With r2SCAN, we obtain for monoclinic YScAl4N6 (No. 8) (+0.75% biaxial strain in the (001) plane) a longest distance from Sc to its first shell of neighbours of 2.224 Å and a strain normal to the (001) plane of -1.402 %.
With TPSS, we obtain for tetragonal HfTaC2 (No. 123) an energy of formation of -0.9 eV per atom.
With PET-OMat-S (machine-learned potential), we obtain for orthorhombic ScNiZn (No. 63) a shear modulus (Hill average) of 45.90 GPa, a Young's modulus (Hill average) of 120.0 GPa, a Poisson's ratio (Hill average) of 0.307, a longitudinal speed of sound in a polycrystal of 5.241 km/s, a transverse speed of sound in a polycrystal of 2.765 km/s and an elastic Debye temperature of 368.5 K.
Calculations on orthorhombic Ni6Ag2BiSb (No. 25) with PBEsol yield a density of states within about 0.2 eV of the Fermi level of 0.745 states/eV per atom.
With PBEsol, we obtain for hexagonal La2Au2SnAs (No. 187) (-1% biaxial strain in the (0001) plane) a density of states within about 0.2 eV of the Fermi level of 0.852 states/eV per atom.
Calculations on wurtzite ZnSe (P63mc) with LDA yield a shear modulus (Hill average) of 30.62 GPa, a Young's modulus (Hill average) of 80.33 GPa, an elastic constant C11 of 114.5 GPa, an elastic constant C12 of 54.57 GPa and an elastic constant C13 of 41.56 GPa. When ZnSe (F-43m) is measured, the shear modulus is 29.1 GPa. When ZnSe (cubic, F-43m) is measured, the Young's modulus is 67.2 GPa.
Calculations on monoclinic Cu2ScAlO4 (No. 12) with PBEsol+U yield a mean electron mass of 0.60 electron masses.
Calculations on orthorhombic Ta2O5 (No. 65) (+1.5% uniaxial strain along [010]) with PBEsol yield a longest distance from Ta to its first shell of neighbours of 2.227 Å and a mean transverse strain of -0.428 %.